{"compound": "BaCdF2Cl2", "space_group": "R-3m", "method": "BLYP", "volume [Å³ per atom]": 27}
{"compound": "Ge15Si", "space_group": "Pm", "system": "at 3 GPa", "method": "DFT-PBEsol", "volume [Å³ per atom]": 22}
{"compound": "TiSi2O6", "space_group": "C222", "system": "-1.6% uniaxial strain along [010]", "method": "DFT-PBE", "volume [Å³ per atom]": 16}
{"compound": "BST50 (BaSrTi2O6)", "space_group": "Cm", "method": "DFT-PBEsol", "volume [Å³ per atom]": 12}
{"compound": "KIn2CSb", "space_group": "P4mm", "system": "+3% biaxial strain in the (001) plane", "method": "MACE-MPA-0 (machine-learned potential)", "volume [Å³ per atom]": 30}
{"compound": "rhombohedral GaLaO3", "space_group": "R-3c", "system": "-1.2% biaxial strain in the (0001) plane", "measured": "unstrained GaLaO3 (R-3c): volume 11.91 Å³/atom (diffraction)", "method": "DFT-PBE", "volume [Å³ per atom]": 12}
{"compound": "Pb2SnS3", "space_group": "P-3m1", "system": "at 2 GPa", "method": "PET-OMAD-S (machine-learned potential)", "volume [Å³ per atom]": 24}
{"compound": "CuAu-I ordered InGaAs2", "space_group": "P-4m2", "method": "SevenNet-l3i5 (machine-learned potential)", "volume [Å³ per atom]": 27}
{"compound": "PbGeSi4N8", "space_group": "R3m", "method": "GFN1-xTB (tight binding)", "volume [Å³ per atom]": 10}
{"compound": "thortveitite-type cadmium pyroarsenate", "system": "-2.4% uniaxial strain along [001]", "measured": "unstrained Cd2As2O7 (C2/m): volume 13.55 Å³/atom (293 K, diffraction)", "method": "MACE-MPA-0 (machine-learned potential)", "volume [Å³ per atom]": 14}
{"compound": "PbZnTe2", "space_group": "P-4m2", "method": "PBE+D3", "volume [Å³ per atom]": 37}
{"compound": "ZrNb4AlN6", "space_group": "P3m1", "method": "PET-OMat-S (machine-learned potential)", "volume [Å³ per atom]": 11}